Computed values

In₂CO (space group R3m), (112̄0) surface plane, d_slab = 9.2 Å by r2SCAN => ionization potential 4.76 eV
tetragonal ZrOS (space group P4/nmm), (100) surface, 3.6 Å film by r2SCAN+D3(BJ) => electron affinity 4.30 eV
GeSnO4 (space group Cmmm), (010) surface, 13.3 Å film by HSE06@PBE => ionization potential 8.78 eV
ordered In₀.₅Ga₀.₅P (space group Pm), neutral Ga-on-In antisite (Ga(In)) (site 1 of 3), supercell of 24 atoms by HSE06@PBE => calculated widest gap near the Fermi level 1.588 eV, calculated gap between filled and empty levels 1.588 eV [expt.: undoped In0.5Ga0.5P (phase not stated): band gap 1.8 eV]
ZrTiSi2 (space group P21/m), (010) surface, 7.4 Å film by PBE => work function 3.84 eV
3C-germanium carbide, P replacing Ge (P(Ge)), 1 out of 16 by BLYP+D3 (remark: doubtful) => net spin moment of the cell 0.000 μB, largest spin moment on one atom 0.000 μB
InBNAs (space group R3m), (11-20) surface, 3.5 Å film by PBEsol => electron affinity 3.51 eV
aluminum indium gallium arsenide (AlIn₃Ga₂As₆) (space group P1) by PBEsol => energy of mixing from In2GaAs3 and Al2GaAs3 in the Imm2 structure 3.744 meV/atom
Li2AgCl3 (space group Immm), (010) surface, 10.5 Å film by HSE06 => calculated band gap 4.63 eV
intermetallic Ni₂AuAg (space group C2/m), (010) surface plane, d_slab = 4.2 Å by LDA => work function 4.86 eV
lanthanum aluminium oxide (LaAlO₃) (space group Imma) by PBE => volume 11.1 Å³ per atom [expt.: LaAlO3 (Pm-3m): volume 11.11 Å³/atom (diffraction)]
WMoO4 (space group Cm), sheet, 1 layer by LDA (remark: doubtful: it includes the strain energy of another functional's geometry) => formation energy -2.26 eV per atom
Lu3Sc5Te (space group P-62m) by r2SCAN => density 6.247 g/cm³, mean distance to the nearest neighbour 3.105 Å, lattice constant a 8.617 Å, lattice constant c 3.627 Å, mean distance from Lu to its 11 nearest neighbours 3.366 Å, mean distance from Sc to its 11 nearest neighbours 3.312 Å
CaMn2Ge2 (space group I4/mmm) by PBEsol => density of states within about 0.2 eV of the Fermi level 0.574 states/eV per atom, spin polarisation near the Fermi level -27.79 %, largest spin moment on one atom 2.112 μB [expt.: ordered moment 2.7 μB (for Mn, roughly, at 2 K, by neutron diffraction)]
ordered Hf₀.₇₅Zr₀.₂₅O₂ (space group I4̄2m), vanadium replacing Hf (site 2 of 2), 1 out of 6 by AM05 => net spin moment of the cell 1 μB, largest spin moment on one atom 0.729 μB
ordered Hg₀.₅Cd₀.₅S (space group Cm), neutral Hg vacancy defect (Vac(Hg)) (site 2 of 3), supercell of 36 atoms by LDA => largest spin moment on one atom 0.000 μB